DFT results

scandium zirconium oxide (Sc2ZrO) in P6_3/mmc, #194, (11-20) face, film 7.9 angstroms in thickness | r2SCAN meta-GGA | WF 3.22 eV
hexagonal lanthanum bromide, O_Br center, dopant: O, 8.33% | DFT (PBEsol) | net spin magnetic moment per cell 1 μ_B | highest spin moment of any atom 0.429 μ_B
Rb2PdSSe in Cmc2_1, #36, H_i× center, 30 atoms per supercell | r2SCAN+D3(BJ)-ATM | net spin magnetic moment per cell 1 μ_B | highest spin moment of any atom 0.246 μ_B
YNi3 in C2/m | r2SCAN meta-GGA | cell length a 8.541 Å | lattice constant b 4.930 Å | lattice parameter c 8.534 Å
hafnium cobalt nitride (Hf2CoN2) in I4/mmm, #139 | rMS-RPBEl | computed E_gap 0.00 eV
Sn2OFBr(110) surface in Cmme, #67, film 10.3 angstroms in thickness | HSE06 hybrid DFT | surface formation energy 0.08 J/m^2
La-Pt-Ag compound La4Pt3Ag in Pmm2, #25, Pb_Ag center, site fraction 1/4 | PET-OMat-S (machine-learned potential) | substitution energy E_sub -0.16 eV
palladium silver selenide (Pd2AgSe4) in Fd-3m, #227 | r2SCAN meta-GGA | D(E) averaged from about 0.4 eV below to about 0.4 eV above E_F 0.495 states/eV per atom
ThCr2Si2-type RbCo2Se2 in I4/mmm, (101) surface, 11.0 Å film | PET-OMat-S (machine-learned potential) | surface formation energy 0.38 J/m^2
TiW3N4 in Imm2, neutral N interstitial, 32-atom cell | HSEsol | D(E) averaged from about 0.4 eV below to about 0.4 eV above E_F 0.276 states/eV per atom
Li4Y3LuPt4Ge4 in P-43m | MGGAC | directionally averaged hole effective mass (harmonic mean) 0.204 m_0
4H-silver(11-20) surface in P6_3/mmc, #194, film 5.7 angstroms in thickness | SCAN+rVV10 (remark: doubtful: it includes the strain energy of another functional's geometry) | surface formation energy 1.32 J/m^2; vs measured: Ag (Fm-3m): mean surface energy = 1.14 J/m² (crystal-vapour)
strontium tantalum oxide (Sr5Ta4O15) in P-3m1, #164 | r2SCAN meta-GGA | mean atomic volume 13.4 A^3/atom
La3RhNi2Sn3 in P-62m, (10-10) surface, 12.8 Å film | HSE06 hybrid DFT | D(E) averaged from about 0.2 eV below to about 0.2 eV above E_F 0.356 states/eV per atom
Rb3HCl2, (11-20) film, about 9 Å thick ({110} on the underlying cubic axes) | HSE06 hybrid DFT | electron affinity 0.84 eV
yttrium zirconium selenide (YZrSe3) in P2_1/m, #11 | DFT (PBEsol) | lowest zone-centre optic mode frequency (negative when imaginary) 68.39 cm-1
Rh-Pt compound Rh7Pt2 in P-31m, #162, (0001) face, film 13.2 angstroms in thickness | DFT (PBEsol) | WF 5.35 eV
Na2H2Ni3P2O10 in P-1, #2, S_O center (site 3 of 4), site fraction 1/20 | PBEsol+DMFT | largest long-lived d-shell local moment in the paramagnetic state 1.879 μ_B | maximum equal-time d-shell moment 1.910 μ_B
WMoS2Te2 in P2/m, #10 | PET-OMAD-S+D3(BJ) (machine-learned potential) | bulk modulus B 74 GPa
rhodium zinc germanide (Rh2ZnGe) in P4/mmm, #123, (110) face, film 8.5 angstroms in thickness | DFT-LDA (remark: doubtful: it includes the strain energy of another functional's geometry) | surface formation energy 1.53 J/m^2
Ge10Sn3SiC2 in Cm, #8 | r2SCAN meta-GGA | mean Si NN distance 2.029 Å | mean Sn NN distance 2.272 Å
AgSbS2 in P2/c, (001) surface, 10.8 Å film | SCAN | computed minimum direct band gap 1.579 eV; vs measured: bulk AgSbS2 (miargyrite, monoclinic, Cc): band gap = 1.72 eV (powder, diffuse reflectance spectroscopy)
cubic BAs in F-43m, Hg substituting for B, 1 in 16 | PET-OMat-S (machine-learned potential) | substitution energy E_sub 2.99 eV
magnesium telluride in Cmc2_1, #36 | r2SCAN meta-GGA | bulk modulus B 38 GPa